Computed values

With r2SCAN meta-GGA, we obtain for V2NbZrGe2 [P4mm, no. 99] a formation energy of -0.64 eV per atom. Calculations on alpha-Sn [Fd-3m] (+1.5% biaxial strain in the (001) plane) with r2SCAN+D3(BJ) yield a volume of 35.4 Å³ per atom. In the lab, unstrained Sn (Fd-3m) shows a volume of 34.19 Å³/atom (diffraction). With HSE12+SOC, we obtain for TiTaN2 [Pmma, no. 51] (in the TaMoN2 lattice) a density of states within about 0.2 eV of the Fermi level of 0.342 states/eV per atom. With DFT-LDA, we obtain for LiNa3Cs2AsP [Pm, no. 6] a formation energy of -0.41 eV per atom. With r2SCAN meta-GGA, we obtain for HfNiSn [P63/mmc] a density of 11.32 g/cm³, a mean distance to the nearest neighbour of 2.705 Å, a lattice constant a of 4.442 Å, a lattice constant c of 6.107 Å and a mean distance from the Hf site to its 14 nearest neighbours of 2.995 Å. When HfNiSn (AgAsMg type, F-43m) is measured, the density is 10.5 g/cm³ (powder, X-ray density). With r2SCAN meta-GGA, we obtain for PbHg2Sn3S6 [P-31m, no. 162] a volume of 24.4 Å³ per atom. With TASK, we obtain for Ca2LiAsO [P4/mmm, no. 123] an electron effective mass of 0.28 electron masses. Calculations on MAX-phase GaTa2C (+2.4% equibiaxial strain in (0001)) with DFT (PBEsol) (remark: without LO-TO splitting) yield a highest zone-center phonon of 662 cm⁻¹. Calculations on GaLiSTe [Cc, no. 9] with DFT (PBEsol) yield a density of 4.064 g/cm³, a mean distance to the nearest neighbour of 2.404 Å, a lattice constant a of 8.394 Å, a lattice constant b of 8.432 Å, a lattice constant c of 6.722 Å and a β of the conventional cell of 125.7 °. With DFT (PBEsol), we obtain for PdTa [P4/nmm, no. 129] (-1.5% equibiaxial strain in (001)) a calculated band gap of 0.00 eV. With DFT (PBEsol), we obtain for IrRu5CrTi [Amm2, no. 38] (at 4 GPa) a density of states within about 0.2 eV of the Fermi level of 1.009 states/eV per atom. Calculations on Al2BaSiSe6 [P1, no. 1] (-1.2% equibiaxial strain in (010)) with r2SCAN meta-GGA yield an energy relative to the unstrained cell of 1.493 meV/atom and a mean in-plane stress, positive in tension of -0.750 GPa. Calculations on Zn5Be3S5Se3 [P3m1, no. 156] with PET-OMat-S+D3(BJ) (machine-learned potential) yield an elastic constant C44 of 30.13 GPa, a Poisson's ratio (Hill average) of 0.298, a longitudinal speed of sound in a polycrystal of 5.410 km/s, a transverse speed of sound in a polycrystal of 2.902 km/s and an elastic Debye temperature of 364.6 K. With HSE06 hybrid DFT, we obtain for epsilon-SnAg3 [Pmmn, no. 59] (uniaxial [010] strain of +1.5%, laterally clamped) a calculated band gap of 0.00 eV. When unstrained SnAg3 (Pmmn) is measured, the band gap is 0 eV (a metal, no gap). Calculations on ZrSc3O [Pm-3m, no. 221] (in the Y3ZrO lattice) with r2SCAN meta-GGA yield a mean distance to the nearest neighbour of 2.623 Å and a mean distance from the Sc site to its 2 nearest neighbours of 2.422 Å. With r2SCAN meta-GGA, we obtain for In5AlP6 [R3] an electron effective mass of 0.11 electron masses.